Ni2CoFe5 [I4/mmm]
functional: GGA-PBEsol
formation energy: 0.0 eV per atom

ZrK2PoO6 [Fm-3m]
functional: SCAN
volume: 14 Å³ per atom

Sb2STe2 [P2/m], -1% uniaxial strain parallel to [010]
functional: r2SCAN+D3(BJ)
theoretical band gap: 0.3 eV

HfLiNaF6 [P312]
functional: r²SCAN
volume: 12 Å³ per atom

AlPS2Se2 [P1]
functional: r2SCAN+D3(BJ)
hole mass (harmonic mean over directions): 0.858 m_e

Rh4AuCd3 [P4/mmm], on the lattice of Rh4AuIn3
functional: vdW-DF-cx
density of states within about 0.2 eV of the Fermi level: 1.313 states/eV per atom

C9H5N [P-1], P = 3 GPa
functional: HSE06+D3(BJ)
remark: doubtful: the cell isn't fully relaxed
theoretical smallest direct gap: 3.858 eV
hole mass (harmonic mean over directions): 2.603 m_e

CoAg4 [Ibam], +1.5% [100] uniaxial strain, lateral dimensions fixed
functional: PBEsol+DMFT
largest lasting moment of a d shell in the paramagnet: 1.430 μB
largest instantaneous moment of a d shell: 1.752 μB
mass enhancement of the quasiparticles: 5.340

HgLiCsF6 [P-31c]
functional: PET-MAD-S 1.6 (machine-learned potential)
formation energy: -2.0 eV per atom

Sn2Hf3Se7Te3 [P3m1]
functional: r2SCAN+rVV10
density of states within about 0.4 eV of the Fermi level: 0.159 states/eV per atom

NiTa2Se6 [C2/m], at 1 GPa
functional: rVV10
density of states within about 0.2 eV of the Fermi level: 0.201 states/eV per atom

C4H6N2S2Sn [Pmmn]
functional: r2SCAN+rVV10+SOC
remark: doubtful
hole mass (harmonic mean over directions): 4.567 m_e

TiVN2 [R-3m], +2.4% uniaxial strain along [11-20], other dimensions held
functional: GFN1-xTB (tight binding)
energy relative to the unstrained cell: 6.124 meV/atom
uniaxial stress, positive in tension: 7.824 GPa

ScSb3Se4Te2, 2D slab, in-plane uniaxial ε = +2%, ⊥ shortest lattice translation
functional: LAK
remark: doubtful
electron affinity: 4.6 eV

C4H9NO2Te [P-1]
functional: r2SCANh
theoretical band gap: 3.5 eV

MoReNb4 [Cmmm]
functional: PET-OMat-S (machine-learned potential)
formation energy: -0.2 eV per atom

Ni2Ru4Lu5Y [I4/mmm]
functional: r²SCAN
lattice constant a: 4.720 Å
lattice constant c: 19.62 Å
density: 11.29 g/cm³
mean distance to the nearest neighbour: 2.845 Å

NiPdSrSi5 [Imm2]
functional: r²SCAN
volume: 17 Å³ per atom

Hg2Mg2S3Se [C2/m]
functional: HLE17
density of states within about 0.4 eV of the Fermi level: 0.130 states/eV per atom

Ni2CrCd5O8 [P4/mmm]
functional: GGA-PBEsol
remark: without LO-TO splitting
highest zone-center phonon: 514 cm⁻¹

Hg2Mg2Se3Te [R3m]
functional: GGA-PBEsol
volume: 29 Å³ per atom

NiPtCo6 [Pmm2]
functional: LDA
remark: doubtful: it includes the strain energy of another functional's geometry
formation energy: 0.0 eV per atom

Ca6Eu [R-3]
functional: r²SCAN
volume: 43 Å³ per atom

Sr3GeH2 [Cmcm]
functional: PET-OMat-S (machine-learned potential)
bulk modulus: 28 GPa

B-Ta2O5 [C2/c], -1.5% uniaxial strain along [100]
functional: HSE
remark: doubtful
hole mass (harmonic mean over directions): 4.439 m_e

FeTi5 [Cmmm]
functional: r²SCAN
volume: 16 Å³ per atom

Fe10CoNi [P-1]
functional: r²SCAN
lattice constant a: 4.740 Å
lattice constant b: 5.694 Å
lattice constant c: 6.211 Å
density: 8.080 g/cm³
mean distance to the nearest neighbour: 2.455 Å

Ni7Ta [I4/mmm]
functional: GGA-PBEsol
density of states within about 0.2 eV of the Fermi level: 1.227 states/eV per atom

Zn2AgMgSe4 [Ama2]
functional: mBEEF
density of states within about 0.4 eV of the Fermi level: 0.395 states/eV per atom

antiperovskite SnBa3O [Pm-3m], under biaxial strain of -1.5% in the (001) plane
functional: GGA-PBEsol
volume: 31 Å³ per atom
lab value: unstrained SnBa3O (Pm-3m): volume 32.34 Å³/atom (diffraction)

Al10WTi [P312], under biaxial strain of +1% in the (0001) plane
functional: r²SCAN
remark: doubtful
largest spin moment on one atom: 0.762 μB
energy relative to the unstrained cell: 2.512 meV/atom
mean in-plane stress, positive in tension: 2.513 GPa

magnesium telluride (MgTe) [P-3m1]
functional: GLLB-SC
theoretical band gap: 4.0 eV
lab value: MgTe (phase not stated): band gap 3.5 eV (approximate value)